First-principles data

| Formula | Symmetry | System | Method | Remark | Volume [Å³/atom] | observed |
|---|---|---|---|---|---|---|
| V2SeS | C2/m | - | GGA-PBEsol | - | 14 | - |
| CrPbSTe | R3m, no. 160 | - | GGA-PBEsol | not the ground state | 23 | - |
| HfCoNiSi<sub>2</sub> | I-4m2, no. 119 | +1.2% biaxial strain parallel to (001) | PET-OMat-S (machine-learned potential) | - | 14 | - |
| Mg<sub>2</sub>CdZn<sub>3</sub>Se<sub>6</sub> | P3m1, no. 156 | - | GGA-PBEsol | - | 25 | - |
| ordered Ta<sub>0.5</sub>Nb<sub>0.5</sub>C | Fd-3m, no. 227 | - | r²SCAN | - | 11 | - |
| ordered InTe<sub>0.25</sub>Se<sub>0.25</sub>S<sub>0.5</sub> | Pm, no. 6 | - | LDA | - | 25 | - |
| ordered Mg<sub>0.5</sub>Zn<sub>0.5</sub>O | P3m1, no. 156 | +3% biaxial strain parallel to (0001) | rigid-ion Morse (force field) | doubtful: it relaxed to a cell whose proportions differ from the given one's by over 8% | 11 | - |
| HfNbN<sub>2</sub> | R-3m, no. 166 | - | PET-OMAD-S (machine-learned potential) | - | 11 | - |
| Hg<sub>2</sub>PbP<sub>2</sub> | P-4m2, no. 115 | under 6 GPa | GGA-PBE | - | 22 | - |
| YLaAl2O6 | P-3m1 | - | GGA-PBE | - | 13 | - |
| IrCoNi2Si4 | Pm | - | BLYP | - | 14 | - |
| NaAg<sub>4</sub>Sb<sub>2</sub> | R-3m, no. 166 | - | r²SCAN | - | 23 | - |
| ordered Ti<sub>0.5</sub>Hf<sub>0.5</sub>S<sub>2</sub> | P3m1, no. 156 | - | PET-OMAD-S+D3(BJ) (machine-learned potential) | - | 19 | - |
| CuPt-ordered In2PAs | R3m | - | PET-OMat-S (machine-learned potential) | - | 28 | - |
| W2SeTe3 | P-3m1 | P-3m1 order with 20% unlike pairs | r2SCAN+rVV10 | - | 24 | - |
| ordered Cd<sub>0.5</sub>Hg<sub>0.5</sub>S<sub>0.5</sub>Te<sub>0.5</sub> | P3m1, no. 156 | -2% biaxial strain parallel to (0001) | Stillinger-Weber (force field) | - | 28 | - |
| Ti<sub>4</sub>VN<sub>5</sub> | R-3m, no. 166 | +0.75% biaxial strain parallel to (11-20) | r²SCAN | - | 9 | - |
| AlB2N3 | P63/mmc | - | PBE+D3(BJ) | - | 11 | - |
| Bi<sub>2</sub>RuFeO<sub>6</sub> | R3, no. 146 | -1% biaxial strain parallel to (0001) | GGA-PBEsol | - | 12 | - |
| KBa<sub>4</sub>Sb<sub>3</sub>O | I4/mcm, no. 140 | - | SevenNet-l3i5 (machine-learned potential) | - | 38 | - |
| ordered NaTa<sub>0.5</sub>Nb<sub>0.5</sub>O<sub>3</sub> | C2, no. 5 | - | GGA-PBEsol | - | 14 | - |
| stannite Cu<sub>2</sub>HgSnSe<sub>4</sub> | I-42m, no. 121 | - | vdW-DF-C09 | - | 25 | volume = 24.25 Å³/atom (diffraction) |
| ScSb<sub>3</sub>Se<sub>3</sub>Te<sub>3</sub> | Cm, no. 8 | - | PBE+D3(BJ) | - | 28 | - |
| C | R-3m, no. 166 | - | GFN1-xTB (tight binding) | - | 9 | C (Fd-3m): volume = 5.67 Å³/atom (diffraction) |